## Ba$_2$AuO$_2$I in #166
DFT-HSE06 results
calculated lowest direct band-gap energy E$_{dir}$: 3.467 eV

## Heusler FeCo$_2$Ga, +0.8% equibiaxial strain in (001)
PBEsol+DMFT results
calculated energy band gap: 0.00 eV
measured: unstrained FeCo2Ga (Fm-3m): band gap = 0 eV (metallic, no gap)

## CsPbTlCl$_6$ in #149
DFT (LDA) results
remark: doubtful: it relaxed to a cell whose proportions differ from the given one's by over 8%
bulk modulus B$_0$: 12 GPa

## Rb$_2$PtF$_4$Cl$_2$ in #139
DFT-HSE06 results
calculated lowest direct band-gap energy E$_{dir}$: 3.481 eV

## CuAl2-type dichromium boride
optB88-vdW results
mean density of states in a window of roughly ±0.4 eV centred on E$_F$: 0.854 states/eV per atom

## CsNO$_3$ (cesium nitrate) in #160
DFT-PBEsol results
calculated energy band gap: 3.18 eV

## TiNb in #227
DFT-PBEsol results
remark: without LO-TO splitting
highest optical phonon frequency at Γ: 229 cm⁻¹

## ordered Sn$_{0.125}$Ge$_{0.125}$Si$_{0.75}$ in #111
DFT-HSE06 results
mean atomic volume: 22.0 Å³/atom

## GaP (gallium phosphide)
DFT-PBEsol results
calculated energy band gap: 1.45 eV
measured: band gap = 2.26 eV (approximate)

## MgHfNiZn in #216, with the lattice vectors of MgHfPtZn
DFT-r2SCAN results
avg. NN distance r$_{NN}$: 2.799 Å
mean distance d$_{avg}$ of the 8 nearest atoms from the Ni site: 2.799 Å

## Sn$_2$Si$_3$C$_4$Ge in #160, at p = 6 GPa
DFT (LDA) results
mean density of states in a window of roughly ±0.2 eV centred on E$_F$: 0.119 states/eV per atom

## ZrNbSi in #46
rSCAN results
formation energy per atom: -0.72 eV per atom